First-principles data

L10 NiFe / r²SCAN / V/N 11.2 Å³/atom; vs lab value: volume 11.49 Å³/atom (diffraction)
cubic MgPb<sub>2</sub>TeO<sub>6</sub>, +1% biaxial strain in the (001) plane / CHGNet 0.3.0 (machine-learned potential) / V/N 13.3 Å³/atom; vs lab value: unstrained MgPb2TeO6 (Fm-3m): volume 12.79 Å³/atom (diffraction)
zinc-blende BP / PBEsol / V/N 11.5 Å³/atom; vs lab value: volume 11.77 Å³/atom (diffraction)
HfTi<sub>2</sub>NbN<sub>4</sub> (hafnium titanium niobium nitride) (space group P2/m, no. 10) / rev-vdW-DF2 / V/N 10.4 Å³/atom
HfZrTi<sub>2</sub>Mo<sub>8</sub> intermetallic (space group P3m1, no. 156) / PET-OMat-S (machine-learned potential) / V/N 17.6 Å³/atom
Ge2 Pd3 Pt2 Si3 (space group P3m1, no. 156) / SevenNet-0 (machine-learned potential) (remark: doubtful: it relaxed to a cell whose proportions differ from the given one's by over 8%) / V/N 17.0 Å³/atom
ScIn<sub>2</sub>AlN<sub>4</sub> (scandium indium aluminum nitride) (space group P3m1, no. 156) / r²SCAN / V/N 14.0 Å³/atom
Fe<sub>6</sub>PtCo intermetallic (space group P4/mmm, no. 123), -1.5% biaxial strain in the (110) plane / PBEsol / V/N 11.6 Å³/atom
Ba2HgB2O6 (space group R-3m) / PBE+D3 / V/N 14.7 Å³/atom
In2 N1 P1 (space group P-3m1, no. 164) / LDA / V/N 16.2 Å³/atom
NbTaAl10 (space group P312) / PBEsol / V/N 16.0 Å³/atom
NaMgSb (space group P4/nmm) / r²SCAN / V/N 27.4 Å³/atom; vs lab value: volume 27.57 Å³/atom (diffraction)